Simulation summary

When the (111) surface of fcc nickel (4.0 Å film) is calculated with WC (remark: doubtful: it includes the strain energy of another functional's geometry), the specific surface energy is 2.26 J/m2. Experiment gives Ni (Fm-3m) a mean surface energy of 2.385 J/m² (high temperature, printed temperature unit doubtful).
When AlB2-type molybdenum diboride is calculated with r2SCAN+rVV10 (remark: doubtful: it includes the strain energy of another functional's geometry), the enthalpy of formation is -0.28 eV atom⁻¹. When MoB2 (P6/mmm) is measured, the formation enthalpy is -96.2 kJ/mol (hexagonal, 298 K).
We ran r2SCAN on a neutral vacant Sb site (Va_Sb) (next to 1 Al, 2 Ga and 1 In) in ordered In0.5Ga0.25Al0.25Sb in P1, #1 (32-atom cell) and found that its average outward breathing displacement of the defect's nearest neighbours is -0.270 Å and its largest host-atom relaxation distance is 1.216 Å.
When neutral antisite Ge on the Si sublattice (Ge_Si) (next to 3 Mo, 5 Si and 2 W) in W2MoGeSi5 in Cm, #8 (27-atom cell, from the pure elements) is calculated with PBEsol (remark: doubtful: it includes the strain energy of another functional's geometry), the ΔE_f is 0.59 eV.
We ran PBEsol on the (100) surface of Al2BP3 in I-4m2 (7.2 Å film) and found that its specific surface energy is 0.97 J/m2.
When ordered Na0.5Li0.5H in P4/mmm, #123 is calculated with r2SCAN, the alloy formation enthalpy from the Fm-3m parent compounds LiH and NaH is 58.80 meV/atom.
When W2TiSnS8 in C2/m is calculated with r2SCAN, the volume per atom is 20.8 Å³/atom.
We ran WC on substitutional Sn on the Ga site (Sn_Ga) (site 2 of 3) in ordered In0.4Ga0.6P0.2As0.8 in Cm, #8 (1 in 9) (remark: doubtful: it includes the strain energy of another functional's geometry) and found that its substitutional energy is 0.82 eV.
When a neutral Sn vacancy in MgCuSn in F-43m (24-atom cell) is calculated with PBEsol, the N(E) within ~0.4 eV of E_F is 0.359 states/eV per atom.
When cubic barium stannate is calculated with r2SCAN, the K_0 is 164 GPa. Measurements on it find a bulk modulus of 145.87 GPa (ceramic, 298 K, 95% dense, derived from measured E and G).
When the (10-10) surface of 3R-copper indium oxide (5.8 Å film) is calculated with PBE, the nearest-neighbor distance averaged over all atoms is 1.879 Å, the slab thickness between the outermost nuclei is 5.463 Å and the minimum nearest-neighbour distance is 1.742 Å.
We ran PBE on ordered ReW0.5Mo0.5O6 in P4mm, #99 (remark: doubtful: the cell and its end members may not have kept one structure) and found that its alloy formation enthalpy from the P4mm parent compounds W3MoO12 and Re3MoO12 is 7.559 meV/atom.
We ran r2SCAN on θ-tantalum nitride and found that its a-axis lattice constant is 2.941 Å, its c is 2.889 Å, its ρ_calc is 14.96 g/cm³, its nearest-neighbor distance averaged over all atoms is 2.229 Å and its minimum nearest-neighbour distance is 2.229 Å. Experimentally, it has a = 2.934, c = 2.883 Å (powder XRD refinement). Experimentally, TaN (phase not stated) has a density of 14.1 g/cm³ (X-ray density).
When substitutional Bi on the Si site (Bi_Si) in 3C-silicon carbide (1 in 16) is calculated with SevenNet-l3i5 (machine-learned potential), the substitutional energy is 5.02 eV.
When LaIrP in I41md is calculated with PBE (remark: doubtful: it includes the strain energy of another functional's geometry), the enthalpy of formation is -1.18 eV atom⁻¹.
When TaSiC2 in R3m, #160 is calculated with PBEsol, the enthalpy of formation is 0.11 eV atom⁻¹.
We ran HSEsol on Mg2CdO3 in P-3m1, #164 and found that its calculated E_gap is 3.76 eV.
When the (111) surface of L12 Fe3Ge (6.3 Å film) is calculated with LDA, the workfunction is 4.59 eV.
When the (010) surface of ordered Ta0.5Nb0.5Al3 in C2/m, #12 (9.6 Å film) is calculated with LDA (remark: doubtful: it includes the strain energy of another functional's geometry), the specific surface energy is 2.33 J/m2.
We ran rev-vdW-DF2 on a sheet of CdTeMoO6 in P-421m (2 layers) and found that its EA is 5.17 eV.
When MgCdZn6O8 in Cm is calculated with SevenNet-l3i5 (machine-learned potential), the transverse sound velocity v_t of the polycrystalline aggregate is 2.595 km/s and the Θ_D (elastic) is 371.1 K.
We ran PBE+D3(BJ) on a two-dimensional crystal of CdI2-type magnesium bromide (3 layers) and found that its nearest-neighbor distance averaged over all atoms is 2.671 Å, its z_max − z_min of the atomic positions is 15.57 Å and its mean spacing of neighbouring layers is 6.271 Å.
When Mg4AgAu3 in Im-3m is calculated with PET-MAD-S 1.6 (machine-learned potential), the Hill-averaged shear modulus G_H is 28.52 GPa, the isotropic Young's modulus in the Voigt–Reuss–Hill (VRH) scheme is 76.21 GPa, the largest normal-mode wavenumber at the simulation cell's Brillouin-zone center is 261.5 cm-1, the alloy formation enthalpy from the Pm-3m parent compounds MgAu and MgAg is -12.29 meV/atom and the Poisson's ratio (Voigt–Reuss–Hill average) is 0.336.
We ran r2SCAN on TiSnGeSiO8 in P1, #1 and found that its average high-frequency dielectric constant is 2.645 and its directionally averaged long-wavelength refractive index is 1.626.
We ran PBEsol on the (10-10) surface of hexagonal zinc sulfide (10.0 Å film) and found that its calculated E_gap is 2.14 eV. As measured, bulk ZnS (2H, P63mc) has a band gap of 3.91 eV (2 K, gap at Gamma).
We ran PBE on a thin film exposing the (11-20) face of Na2HCl (about 7 Å thick ({110} on the underlying cubic axes)) and found that its EA is 1.50 eV.
We ran PBEsol on the (001) surface of OsSbS in P21/c, #14 (5.8 Å film) and found that its workfunction is 4.70 eV.
We ran PBEsol+D3(BJ) on the (11-20) surface of ordered Mg0.5Zn0.5O in P3m1, #156 (6.5 Å film) and found that its EA is 3.34 eV.
We ran LDA on a neutral vacant In site (Va_In) in HgAlInS2Se2 in C2, #5 (35-atom cell) and found that its calculated largest gap near E_F is 0.546 eV and its calculated E_gap (HOMO-LUMO) is 0.339 eV.
When ordered NaAuTe0.5Se0.5 in P4mm, #99 is calculated with r2SCAN, the volume per atom is 23.3 Å³/atom.
When substitutional C on the N site (C_N) (next to 4 Ga) in ordered In0.2Ga0.8N in I-4, #82 (1 in 15) is calculated with PBEsol (remark: doubtful), the total magnetic moment per cell is 0.154 Bohr magnetons and the maximum atom-resolved spin moment is 0.027 Bohr magnetons.
When a neutral Si vacancy (site 6 of 7) in CSi7 in P1 (under -0.75% of biaxial strain in the (001) plane (on the ordered crystal's own axes), 32-atom cell, C-rich) is calculated with LDA (remark: doubtful: it includes the strain energy of another functional's geometry), the ΔE_f is 2.65 eV.